We ran rVV10 on C<sub>17</sub>H<sub>13</sub>F<sub>3</sub>O<sub>5</sub>S (No. 2) (at a pressure of 2 GPa) and found that its lattice constant a is 7.730 Å, its b-axis lattice constant is 9.041 Å, its c-axis lattice parameter is 10.90 Å, its mass per unit volume is 1.812 g cm⁻³, its mean nearest-neighbor separation is 1.220 Å and its shortest S–neighbor distance in the first coordination shell is 1.440 Å.
When Pd<sub>3</sub>NiSn<sub>2</sub>Sb<sub>6</sub> (No. 148) is calculated with MACE-MPA-0 (machine-learned potential), the E<sub>form</sub> is -0.3 eV per atom.
When ordered Cs<sub>0.5</sub>K<sub>0.5</sub>CuC<sub>2</sub> (No. 123) (+1% (001) biaxial strain) is calculated with HSE06 hybrid DFT, the calculated band gap is 3.1 eV.
When InGaS<sub>3</sub> (No. 169) (+2% (0001) biaxial strain) is calculated with HSE06 hybrid DFT, the calculated smallest valence-to-conduction band gap at the same k-point is 3.257 eV, the strain energy per atom is 2.703 meV atom⁻¹ and the mean in-plane normal stress in the tension-positive convention is 0.955 GPa. In the lab, unstrained InGaS3 (P61) shows a band gap of 2.73 eV (imaging spectroscopic ellipsometry).
When ordered HgS<sub>0.4</sub>Se<sub>0.2</sub>Te<sub>0.4</sub> (No. 12) (using the Sn<sub>5</sub>S<sub>2</sub>SeTe<sub>2</sub> cell parameters) is calculated with r2SCAN meta-GGA, the density of states N(E) averaged over approximately E<sub>F</sub> ± 0.2 eV is 0.287 states/eV per atom.
When AgCu<sub>2</sub>Al (No. 123) is calculated with MACE-MPA-0 (machine-learned potential), the elastic modulus C<sub>44</sub> is 71.75 GPa, the Poisson's ratio ν<sub>H</sub> in the Hill approximation is 0.352, the longitudinal sound velocity v<sub>l</sub> (polycrystalline) is 4.729 km s⁻¹, the S-wave velocity of the polycrystalline material is 2.261 km s⁻¹ and the Debye temperature from elastic constants is 313.7 K.
When ordered Mg<sub>0.25</sub>Hg<sub>0.75</sub>Se<sub>0.75</sub>Te<sub>0.25</sub> (No. 25) is calculated with DFT-LDA, the density of states N(E) averaged over approximately E<sub>F</sub> ± 0.2 eV is 0.424 states/eV per atom.
When W<sub>4</sub>NiRhAl<sub>6</sub> (No. 164) is calculated with PET-OMat-S (machine-learned potential), the G<sub>H</sub> is 95.31 GPa, the E<sub>Hill</sub> is 243.0 GPa, the elastic modulus C<sub>11</sub> is 309.9 GPa, the elastic modulus C<sub>12</sub> is 90.80 GPa, the elastic modulus C<sub>13</sub> is 106.9 GPa and the elastic modulus C<sub>33</sub> is 406.1 GPa.
When C<sub>14</sub>H<sub>4</sub>S<sub>12</sub> (No. 2) is calculated with HSE06+D3(BJ) (remark: doubtful: it includes the strain energy of another functional's geometry), the E<sub>form</sub> is 0.2 eV per atom.
When PtPdSi<sub>2</sub> (No. 225) is calculated with HSE12, the calculated band gap is 0.0 eV.
We ran MACE-MPA-0 (machine-learned potential) on Fe<sub>4</sub>CoNi<sub>3</sub> (No. 99) (+1% (100) biaxial strain) and found that its strain energy per atom is 2.647 meV atom⁻¹ and its mean in-plane normal stress in the tension-positive convention is 3.650 GPa.
When Fe<sub>2</sub>BC<sub>3</sub> (No. 42) (using the Ru<sub>2</sub>BC<sub>3</sub> cell parameters) is calculated with r2SCAN meta-GGA, the magnetic moment per atom is 1.0 μ_B/atom.
We ran DFT-LDA on Zn<sub>2</sub>CdTe<sub>3</sub> (No. 36) (remark: doubtful: it includes the strain energy of another functional's geometry) and found that its E<sub>form</sub> is -0.4 eV per atom.
When Ni9AlSn2 (P4/mmm) (on the lattice of Pt9AlSn2) is calculated with r2SCAN meta-GGA, the magnetic moment per atom is 0.3 μ_B/atom.
When Li6PSe5Cl (F-43m) is calculated with LAK, the atomic volume is 24 A^3/atom.
We ran r2SCAN0 on Al<sub>2</sub>B<sub>6</sub>N<sub>5</sub>P<sub>3</sub> (No. 156) (uniaxial strain ε = -2% along [1-100]) and found that its calculated band gap is 1.4 eV.
When LuCoF<sub>5</sub> (No. 15) is calculated with PET-OMat-S (machine-learned potential), the bulk modulus is 93 GPa.
When Sc3Li4 (I4/mmm) is calculated with r2SCAN meta-GGA, the E<sub>form</sub> is 0.1 eV per atom.
We ran DFT (PBEsol) on AgSn (No. 191) and found that its atomic volume is 23 A^3/atom.
When Pt<sub>8</sub>Cu (No. 139) is calculated with DFT (PBEsol), the E<sub>form</sub> is 0.0 eV per atom.
We ran DFT (PBEsol) on Mg<sub>3</sub>Al (No. 139) and found that its E<sub>form</sub> is 0.0 eV per atom.
We ran DFT (PBEsol) on MoIr (No. 51) (using the NbIr cell parameters) and found that its R at 589 nm is 62.06 % and its refractive index n (λ = 193 nm) is 0.945.
When ordered Zn<sub>2</sub>Sn<sub>0.5</sub>Si<sub>0.5</sub>O<sub>4</sub> (No. 156) is calculated with optPBE-vdW, the m<sub>e</sub>* is 0.26 m_0.
When Co<sub>9</sub>AgCu<sub>2</sub> (No. 2) is calculated with DFT (PBEsol), the lattice constant a is 4.340 Å, the b-axis lattice constant is 6.641 Å, the c-axis lattice parameter is 9.668 Å, the mass per unit volume is 9.537 g cm⁻³, the mean nearest-neighbor separation is 2.431 Å and the shortest Ag–neighbor distance in the first coordination shell is 2.537 Å.